DFT results

compound & symmetry & system & theory & result & measured \\
\hline
2H-MoTe2 & P63/mmc & start: r²SCAN & G0W0@r²SCAN & lowest direct Eg^QP (G0W0 from r2SCAN) 1.30 eV; Eg,dir − Eg (G0W0 on r2SCAN) 0.22 eV & smallest direct gap = 1.06 eV (spectroscopic ellipsometry) \\
NH4LiCl2 & Pna2_1, No. 33 & - & PBEsol & crystal density 1.31 g/cm³ & - \\
Cr2ZnHgO8 & Pm, No. 6 & - & r²SCAN+rVV10 & E_f -1.5 eV/atom & - \\
NaZnSb & P4/nmm & - & r²SCAN+rVV10 & quasi-static Q_LSPR (−ε1/ε2) at 633 nm 0.00; reflectance at 633 nm 40 %; visible light transmittance of a film 10 nm thick 31 %; reflectance difference between polarizations at 633 nm 6 points; average interband ε2 from 800 to 2500 nm 0.4; ⟨σ_abs⟩/V over the 700–1350 nm band for a small sphere in H₂O 0.3 μm² per μm³ & - \\
TbPd2P2 & I4/mmm & - & r2SCAN & crystal density 8.75 g/cm³; energy relative to the most stable decomposition products 22 meV per atom; density of states at the Fermi level 0.23 per eV per atom & - \\
TiO2 & P2_1/c, No. 14 & - & r2SCAN & electronic contribution to the dielectric constant 6.79; minimum optical vibrational frequency 50 1/cm; max. Gamma-point phonon frequency (incl. LO/TO splitting) 838 1/cm; largest principal refractive index 2.67; largest principal Born effective charge of Ti 7.17 e & TiO2 (rutile, P42/mnm): electronic permittivity = 7.37 (weighted mean over directions) \\
SnTl2As2Se6 & P-3, No. 147 & - & r²SCAN+rVV10 & E_f -0.3 eV/atom & - \\
Hg2AgTe2I & Imm2, No. 44 & - & HSE06 with spin-orbit coupling & single-axis share of the spin texture at the conduction band minimum in HSE06 56 %; CBM spin splitting (HSE06) 12 meV; bandgap calculated using HSE06 with SOC 0.74 eV; HSE06 share of the spin texture along one axis near the VBM 95 %; valence-band-edge spin splitting calculated with HSE06 4 meV; HSE06 k-linear spin-splitting coefficient at the CBM 0.69 eV Å & - \\
Cu4KSe4 & P-3m1, No. 164 & - & r2SCAN & crystal density 5.41 g/cm³; energy relative to the most stable decomposition products 33 meV per atom; crystal binding energy relative to isolated atoms 3.36 eV/atom; density of states at the Fermi level 0.28 per eV per atom & - \\
Li2Sb & F-43m & - & r²SCAN, for the best-conducting or the mean polarisation & energy of the first plasmon for the polarisation of highest conductivity or averaged over polarisations 2.55 eV & - \\
SrZnSe4C4N4 & I-4c2, No. 120 & - & r2SCAN & crystal density 2.86 g/cm³; crystal binding energy relative to isolated atoms 4.57 eV/atom & - \\
Al2Ca3P4 & C2/c, No. 15 & - & r2SCAN & cell volume per atom 22 Å³/atom & - \\
SbPO4 & P2_1/m, No. 11 & - & an independent-particle absorption spectrum (r²SCAN, shifted to G0W0's gap) & Abbe number (νd) 51.8; difference in optical absorption threshold between polarizations 0.00 eV; photovoltaic efficiency limit for an absorber thickness of 500 nm 0.0 %; optical absorption coefficient α at 315 nm 0.00 per μm; birefringence at 315 nm 0.121; refractive index at 315 nm 1.85 & - \\
Sc2HfZrN4 & P4/mmm & - & r2SCAN & cell volume per atom 12 Å³/atom & - \\
PbI2 & P-62m, No. 189 & - & r²SCAN+rVV10 & calculated energy band gap 1.6 eV & PbI2 (hexagonal, P-3m1): band gap = 2.3 eV (300 K, direct) \\
Ga4P4Se3S13 & P1, No. 1 & - & r2SCAN & ion-clamped dielectric constant (r²SCAN) 4.95 & - \\